DFT results

NbMoRu₂Co₄ (Cmmm, orthorhombic) by SevenNet-0 (machine-learned potential) → lowest ω_opt(Γ) (< 0 if imaginary) 63.59 cm-1
YNi₄Cd (F4̄3m, cubic), +1% biaxial strain in the (001) plane, other dimensions held by SCAN+rVV10 → computed Eg 0.0 eV
Sn₃S₂Se₂Te₂ (P3m1, trigonal), on the lattice of Pt3S2Se2Te2 by HSE06+D3(BJ) → density of electronic states g(E) within roughly 0.2 eV on either side of the Fermi level 0.134 states/eV per atom
Mn₅Fe₂Pt₃ (P4/mmm, tetragonal) by PET-OMat-S (machine-learned potential) (remark: doubtful: it relaxed to a cell whose proportions differ from the given one's by over 8%) → c44 96.49 GPa, Poisson's ratio from the Hill-averaged bulk and shear moduli 0.308, aggregate compressional wave velocity VP 4.001 km s⁻¹, transverse elastic wave velocity in the polycrystal 2.105 km s⁻¹, θD^el 293.3 K
Ca₂Zr₂S₃O₃ (Fmm2, orthorhombic) by GAM (remark: doubtful) → directionally averaged hole effective mass (harmonic mean) 0.830 m_e
Co₃Au₃Sn₂ (Pm, monoclinic), -2% uniaxial strain along [010] by DFT-r2SCAN → net spin moment 0.0 μ_B/atom
SbAs₃Te₆ (P2₁/m, monoclinic) by HSEsol → computed Eg 0.6 eV
CuZnF₅ (C2/m, monoclinic) by DFT-PBEsol → average nearest-neighbor distance at the 6-coordinate Zn site 2.097 Å
Cs2NaSbBr6 (Fm-3m) by DD-RSH-CAM → computed minimum direct band gap 4.354 eV
W3PtS6Se2 (P3m1) by rev-vdW-DF2 → density of electronic states g(E) within roughly 0.4 eV on either side of the Fermi level 0.390 states/eV per atom
PdTl₂F₆ (P3̄m1, trigonal) by DFT (LDA) → directionally averaged hole effective mass (harmonic mean) 1.315 m_e, Voigt–Reuss–Hill shear modulus 19.70 GPa, aggregate Young's modulus Y (VRH) 52.58 GPa, c11 82.83 GPa, c12 44.97 GPa
Ca₂CrO₃I (P4/nmm, tetragonal) by DFT (LDA) → c44 17.77 GPa, largest on-site spin moment 2.268 Bohr magnetons, magnetocrystalline anisotropy energy (positive for an easy axis) 0.002 meV/atom, magneto-crystalline anisotropy energy (MAE) per volume (positive values favour an easy axis) 0.019 MJ/m³, atomic orbital magnetic moment (most magnetic element) -0.030 Bohr magnetons, Poisson's ratio from the Hill-averaged bulk and shear moduli 0.246
Co2NiPd (P4/nmm), on the lattice of Co2PtPd by DFT-HSE06 → computed Eg 0.0 eV
Zn₄SSe₂Te (Pmm2, orthorhombic), at 1 GPa by DFT-r2SCAN → computed minimum direct band gap 1.641 eV
ullmannite-type IrBiSe, +0.8% uniaxial strain along [111] by MS1 → computed minimum direct band gap 1.121 eV
HfV₃ (P4/nmm, tetragonal) by MS1 → density of electronic states g(E) within roughly 0.2 eV on either side of the Fermi level 1.508 states/eV per atom
ZrTi2C3 (Immm) by DFT-PBEsol → formation energy per atom -0.9 eV/atom
CuIn5 (Cmmm) by optB88-vdW (remark: doubtful: the k-mesh, or the interpolation on it, may be too coarse) → density of electronic states g(E) within roughly 0.2 eV on either side of the Fermi level 0.482 states/eV per atom
TaTiSi₄ (P2/c, monoclinic) by DFT-PBEsol → density of electronic states g(E) within roughly 0.4 eV on either side of the Fermi level 0.286 states/eV per atom
CrNi₃ (Pmmm, orthorhombic), +0.5% biaxial strain in the (001) plane by DFT-PBEsol → Fermi-surface average of vF 2.432 10⁵ m/s, largest on-site spin moment 0.001 Bohr magnetons, strain energy per atom 0.597 meV/atom, mean biaxial stress (tension positive) 2.333 GPa, spin polarisation near the Fermi level 3.76 %
copper gallium oxide (Pna2₁, orthorhombic), -0.8% uniaxial strain along [001] by DFT-r2SCAN → lattice parameter along the a axis 5.359 Å, lattice parameter b 6.530 Å, unit cell dimension c 5.398 Å, crystal density 5.811 g cm⁻³, average nearest-neighbor distance ⟨dNN⟩ 1.881 Å, minimum first-shell distance around O 1.851 Å [measured: CuGaO2 (Pna21): a = 5.46, b = 6.61, c = 5.274 Å (293 K, synchrotron powder X-ray diffraction, on the paper's own axes); unstrained CuGaO2 (R-3m): density = 6.034 g/cm³ (X-ray)]
Ni3Ga4O6F6 (I-43m) by PBE+U → lattice parameter along the a axis 8.184 Å
Ta₂Sn₂S₇Se (P3m1, trigonal), at 2 GPa by r2SCAN+D3(BJ) → cell volume per atom 20 Å3/atom
RbNa₂P (Pmmn, orthorhombic) by PET-OMat-S (machine-learned potential) → lowest ω_opt(Γ) (< 0 if imaginary) 45.87 cm-1